When Au4HfZn in P-1, triclinic is calculated with r2SCAN+D3(BJ)+SOC, the mean density of states in a window of roughly ±0.4 eV centred on E_F is 0.297 states/eV per atom.

We ran DFT (LDA) on LaCuPt2Zn2 in Cccm and found that its mean density of states in a window of roughly ±0.4 eV centred on E_F is 0.434 states/eV per atom.

When STeZr2 in Pmc21, orthorhombic is calculated with DFT-r2SCAN, the mean density of states in a window of roughly ±0.4 eV centred on E_F is 0.406 states/eV per atom and the highest Γ-point phonon frequency of the simulation cell is 346.6 cm-1.

When MnB2 in P63/mmc is calculated with DFT-PBEsol, the mean density of states in a window of roughly ±0.4 eV centred on E_F is 0.537 states/eV per atom, the near-E_F spin polarization is 30.01 % and the largest atomic spin magnetic moment is 0.594 μ_B. In the lab, MnB2 (P6/mmm) shows an ordered moment of 2.6 μB (powder, for Mn, neutron diffraction).

We ran DFT-PBEsol on Ti2HfIn in Cmmm and found that its mean density of states in a window of roughly ±0.4 eV centred on E_F is 1.234 states/eV per atom and its highest Γ-point phonon frequency of the simulation cell is 242.7 cm-1.

We ran DFT-PBEsol on Pt2RhYZr2 in I4mm, tetragonal and found that its mean density of states in a window of roughly ±0.4 eV centred on E_F is 0.809 states/eV per atom and its highest Γ-point phonon frequency of the simulation cell is 201.3 cm-1.

We ran r2SCAN+rVV10 on Cu4PdSc in F-43m, cubic and found that its mean density of states in a window of roughly ±0.4 eV centred on E_F is 0.520 states/eV per atom.

When As3Au4Ca4P in Fmm2, orthorhombic is calculated with DFT-PBEsol, the mean density of states in a window of roughly ±0.4 eV centred on E_F is 0.266 states/eV per atom, the arithmetic mean of the Voigt and Reuss shear moduli is 29.70 GPa, the VRH Young's modulus is 78.06 GPa, the highest Γ-point phonon frequency of the simulation cell is 331.2 cm-1, the E_mix (ref. CaAuAs and CaAuP, both P-6m2) is -0.344 meV atom⁻¹ and the VRH Poisson's ratio is 0.314.